r2SCAN+rVV10 run on K4H2Se (R-3m) finished: volumetric mass density = 1.70 g cm⁻³, decomposition energy (negative if stable) = 71 meV atom⁻¹, E_coh = 2.24 eV/atom
r2SCANh run on Li3CuO3 (P42/mnm) finished: heat of formation = -1.61 eV/atom
PBE against the same mixture run on ZrCuSiP (P4/nmm), compare: mixture finished: energy above the competing phase assemblage with the Perdew-Burke-Ernzerhof functional = -3 meV atom⁻¹
PBEsol run on KO3 (I4/mcm) finished: heat of formation = -0.69 eV/atom; vs measured: formation enthalpy -261 kJ/mol (tetragonal)
PBEsol+DMFT at 600 K, paramagnetic run on LiV2O4 spinel, double counting: following, kelvin: 600 finished: gap in the paramagnetic DMFT spectral function = 0.0 eV
r2SCAN+rVV10 run on NaCaAs (Pnma) finished: cell volume per atom = 26.0 Å³ per atom
PBE run on CsBeF3 (Pnma) finished: cell volume per atom = 19.6 Å³ per atom; vs measured: volume 18.54 Å³/atom (diffraction)
r2SCAN+U run on double perovskite Ca2TiSiO6 finished: heat of formation = -3.32 eV/atom
r2SCAN+rVV10 run on BaLu2Te4 (Cmcm) finished: volumetric mass density = 6.97 g cm⁻³, decomposition energy (negative if stable) = 38 meV atom⁻¹, E_coh = 4.78 eV/atom
r2SCAN run on MgNi11 (Immm) finished: cell volume per atom = 10.9 Å³ per atom
r2SCAN run on Ba2MgMoO6 (Fm-3m) finished: volumetric mass density = 6.14 g cm⁻³, E_coh = 5.74 eV/atom
r2SCAN+U run on Li2Ni3O6 (C2/m) finished: heat of formation = -1.30 eV/atom
r2SCAN+rVV10 run on LiNi2AlO6 (C2/m) finished: cell volume per atom = 9.2 Å³ per atom
r2SCAN+U run on BaFe2O4 (Ama2) finished: volumetric mass density = 4.56 g cm⁻³, decomposition energy (negative if stable) = 18 meV atom⁻¹; vs measured: BaFe2O4 (hexagonal, P63/mmc): density 4.78 g/cm³ (298 K, X-ray)
PBEsol run on KNbF6 (P-31c), compare: structure finished: volume calculated with the PBEsol functional = 23.51 Å³ per atom, PBEsol formation energy = -3.174 eV/atom; vs measured: KNbF6 (P-4c2): volume 16.85 Å³/atom (diffraction)
HSE06 run on NaAlF4 (Cmcm) finished: calculated bandgap energy = 9.11 eV
PBE run on Li2MgAl (Fm-3m) finished: heat of formation = -0.11 eV/atom
r2SCAN run on BaFe2O2S2 (Fmmm) finished: heat of formation = -1.59 eV/atom
HSE06 run on KH4Cl5 (I41md) finished: calculated bandgap energy = 6.82 eV
r2SCAN run on Na4FeO3 (Cc) finished: largest altermagnetic band splitting = 0.23 eV, avg. altermagnetic splitting ΔE_avg = 0.038 eV, energy gain of the most stable altermagnetic configuration over the lowest non-altermagnetic one = -0.1 meV per magnetic atom
r2SCAN run on UCo (I213) finished: shear elastic modulus = 71.5 GPa, tensile modulus = 193 GPa
r2SCAN run on Th2SbTe (P4/mmm) finished: heat of formation = -1.11 eV/atom
PBE run on NaCaP (F-43m) finished: calculated lowest direct bandgap = 2.03 eV
HSE06 run on Ni2SiO4 (Fd-3m) finished: calculated bandgap energy = 4.94 eV
r2SCAN+rVV10 run on In(IO3)3 (R-3) finished: calculated bandgap energy = 3.55 eV
PBE run on K2OsO2Br4 (I4/mmm) finished: calculated lowest direct bandgap = 1.66 eV
HSE06 run on Ba2TiPoO6 (R3m) finished: cell volume per atom = 14.9 Å³ per atom
r2SCAN+rVV10 run on Tl2MnO4 (Fddd) finished: heat of formation = -1.25 eV/atom
HSE06 run on Sr2P2S6 (P21/c) finished: calculated bandgap energy = 4.27 eV
HSE06 run on Hf2CO2 (P-3m1) finished: calculated lowest direct bandgap = 2.81 eV
r2SCAN run on Tc4Al11 (C2/m) finished: cell volume per atom = 14.4 Å³ per atom
r2SCAN+U+rVV10 run on TlVHBr2 (Cmcm) finished: volumetric mass density = 5.81 g cm⁻³, decomposition energy (negative if stable) = 50 meV atom⁻¹